Calculated properties

DFT-LDA predicts that LiCa2Zn in Fm-3m, #225 has a net magnetization of 0.0 μB per atom.
PBE0 gives LiBF4 in I41/amd an E_f of -3.1 eV atom⁻¹. Experiment gives LiBF4 (P3121) a formation enthalpy of -1838.4 kJ/mol (298 K).
HSEsol predicts that LaSeCl in P63/mmc has a calculated E_g (direct) of 2.36 eV, a volumetric mass density of 5.79 g/cm³ and an energy above the convex hull of competing phases of 209 meV atom⁻¹.
HSE06 hybrid DFT gives Li2PtO3 in C2/m, #12 a calculated E_g (direct) of 3.81 eV. In the lab, Li2PtO3 (C2/m) shows a band gap of 2.3 eV (UV-visible reflectance).
r2SCAN meta-GGA gives Fe2Se3 in Cmc2_1, #36 a volume per atom of 25 Å³/atom.
r²SCAN+U gives LiV4O8 in Pm, #6 an E_f of -2.4 eV atom⁻¹.
r²SCAN+rVV10 gives Tl4TbTe5 in R-3m, #166 an E_f of -0.6 eV atom⁻¹.
r²SCAN+rVV10 gives ZrSn2S6 in P-31m, #162 a net magnetization of 0.0 μB per atom.
HSE06 hybrid DFT predicts that Lu4C3 in I-43d, #220 has a calculated VBM–CBM gap of 1.2 eV.
r2SCAN meta-GGA predicts that Sn2WO5 in C2/m has a volumetric mass density of 6.22 g/cm³ and a cohesion energy of 5.38 eV atom⁻¹.
r2SCAN meta-GGA gives Fe7GaN2 in Fm-3m, #225 a calculated VBM–CBM gap of 0.0 eV.
r2SCAN meta-GGA predicts that Ca2YN2 in P-3m1, #164 has a max. atomic moment of 0.03 μ_B, a saturation magnetisation μ_0M_s of 0.04 T and a magnitude of the spin polarization at the Fermi level of 22 %.